Calculated properties

Calculations on In4AlP3SbAs (space group No. 8) (P1 order with 67% unlike pairs) with hybrid DFT (HSE06) yield a ρ_calc of 4.825 g cm⁻³, a mean nearest-neighbour distance of 2.527 Å, a unit-cell parameter a of 7.324 Å, a unit-cell edge length b of 21.16 Å, a lattice constant c of 7.323 Å and an interaxial angle β in the conventional cell of 109.7 deg.

Calculations on wurtzite MgTe (space group P63mc) (-3% uniaxial strain along [11-20]) with hybrid DFT (HSE06) yield a volume of 33.3 Å3/atom. Measurements on unstrained MgTe (P63mc) find a volume of 33.00 Å³/atom (diffraction).

With DFT (r2SCAN), we obtain for Zr6GaP2 (space group No. 189) a unit-cell parameter a of 7.261 Å, a lattice constant c of 3.817 Å, a ρ_calc of 6.470 g cm⁻³, a mean nearest-neighbour distance of 2.764 Å, a shortest Ga–neighbor distance in the first coordination shell of 2.674 Å and a distance from Ga to its farthest first-shell neighbor of 3.003 Å.

Calculations on Zr2NiAsP (space group No. 194) with BLYP yield a mean density of states in a window of roughly ±0.2 eV centred on EF of 0.210 states/eV per atom.

With r2SCAN+rVV10, we obtain for C6H18Cr2N12 (space group No. 148) (at 4 GPa) a min. optical phonon freq. at Γ (imag. as negative) of 71.98 cm^-1.

Calculations on Ga2SbP (space group Pmc21) with PET-OMAD-S+D3(BJ) (machine-learned potential) yield a volume of 23.1 Å3/atom.

With r2SCAN-L, we obtain for W2GaC (space group No. 166) (on the lattice of Nb2GaC) a mean density of states in a window of roughly ±0.2 eV centred on EF of 0.958 states/eV per atom and an average vF of 3.787 10⁵ m/s.

With DFT (PBEsol), we obtain for Ga3Al2As5 (space group No. 119) (-1% biaxial strain in the (001) plane) a strain energy of 1.723 meV per atom and a mean in-plane normal stress in the tension-positive convention of -1.155 GPa.

Calculations on Ti6RuPd (space group No. 200) with DFT (r2SCAN) (remark: without LO-TO splitting) yield a highest optical phonon frequency at Γ of 301 cm^-1.

Calculations on MgCd2Sc6Ga3 (space group No. 12) with hybrid DFT (HSE06) yield a mean density of states in a window of roughly ±0.4 eV centred on EF of 0.507 states/eV per atom.

Calculations on Pb2CdSnTe4 (space group No. 67) with PET-OMat-S (machine-learned potential) yield a formation energy per atom of -0.35 eV per atom.

With HISS, we obtain for Hf3WCo2Ge3 (space group No. 38) a volume of 15.5 Å3/atom.

Calculations on Rb3VCO8 (space group Cm) with mTASK yield a calculated direct gap Eg,dir of 3.357 eV.

With hybrid DFT (HSE06), we obtain for KAg3CdC6N6 (space group No. 149) a calculated direct gap Eg,dir of 3.966 eV.

Calculations on Ti2PtSiGe (space group No. 26) with HISS+SOC yield a mean density of states in a window of roughly ±0.4 eV centred on EF of 0.383 states/eV per atom.

Calculations on HfMnRhIr (space group No. 111) with DFT (r2SCAN) yield a volume of 15.7 Å3/atom.